Calculated properties

crystal	space group	case	method	remark	bulk modulus [GPa]	experiment
BiCd$_{2}$Ba$_{4}$As$_{3}$	Cm	-	MACE-MPA-0 (machine-learned potential)	-	29	-
NbTa	Fd$\bar{3}$m	-	DFT (PBEsol)	-	196	-
CuPdHfSi$_{2}$	I$\bar{4}$m2	-	PET-OMat-S (machine-learned potential)	-	155	-
Mg3Cu4Al	P4/mmm	-	PET-OMat-S (machine-learned potential)	-	78	-
rhombohedral GeSe	R3m	-	PET-OMAD-S (machine-learned potential)	-	40	GeSe (Pnma): bulk modulus 37.9 GPa
Ga$_{3}$AlPAsSb$_{2}$	Pm	-	SevenNet-0 (machine-learned potential)	-	51	-
Ca4NiPt3Ga2	Cm	-	DFT (PBEsol)	-	84	-
ZnSe	-	at 2 GPa	AFQMC	-	82	ZnSe (F-43m) at ambient pressure: bulk modulus 64.9 GPa (polycrystal, ultrasonic pulse-echo overlap)
Ni$_{2}$PtSi$_{4}$	R$\bar{3}$m	-	DFT (PBEsol)	-	181	-
W$_{2}$V$_{2}$CN	I$\bar{4}$m2	-	SevenNet-l3i5 (machine-learned potential)	-	267	-
stannite SnZnAg$_{2}$Te$_{4}$	-	-	DFT (PBEsol)	-	47	-
Hg$_{3}$CdS$_{3}$Se	R3m	-	DFT (PBEsol)	-	58	-
Sn$_{2}$Ge$_{3}$Si$_{3}$	Cmm2	-	DFT (PBEsol)	-	67	-
TiVSiC$_{3}$	P3m1	-	DFT (PBEsol)	-	199	-
AlIrF$_{6}$	R$\bar{3}$	-	DFT (PBEsol)	-	47	-
Cd$_{2}$GeSe$_{4}$	I$\bar{4}$	-	DFT (PBEsol)	-	35	-
HfY$_{3}$O	Pm$\bar{3}$m	-	DFT (PBEsol)	-	83	-
Ga$_{4}$PbCa$_{3}$O$_{10}$	P1	-	MACE-MPA-0+D3(BJ) (machine-learned potential)	-	126	-
ZrVSe4	C2/m	-	rVV10	-	38	-
Zn$_{3}$CaO$_{4}$	R$\bar{3}$m	-	DFT (PBEsol)	-	165	-
AlInAg$_{2}$Cu$_{2}$Zr$_{2}$	P$\bar{4}$m2	-	DFT (PBEsol)	-	130	-
CuPdEu$_{2}$P$_{2}$	P$\bar{6}$m2	-	DFT (PBEsol)	-	90	-
BaZrSb2O8	P-3m1	-	PBEsol0	-	64	-
AlInPt$_{6}$	P4/mmm	-	hybrid DFT (HSE06)	-	232	-
SnCa$_{2}$GeTe$_{4}$	P2/m	-	DFT (PBEsol)	-	45	-
GaCa$_{3}$N$_{3}$	P4/mmm	-	DFT (PBEsol)	-	78	-
AlNiRuTi	F$\bar{4}$3m	-	DFT (r2SCAN)	-	202	-
SrZn3	R-3m	-	PET-OMat-S (machine-learned potential)	-	38	-
InPt$_{2}$TiCa	I$\bar{4}$m2	-	DFT (PBEsol)	-	113	-
Ga$_{2}$CaBa$_{5}$O$_{2}$	I4/mmm	-	hybrid DFT (HSE06)	-	35	-
Cd$_{3}$Ir$_{2}$Fe	P4/mmm	-	DFT (PBEsol)	not the ground state	158	-
MgNaRb$_{2}$F$_{6}$	Fm$\bar{3}$m	-	hybrid DFT (HSE06)	-	39	-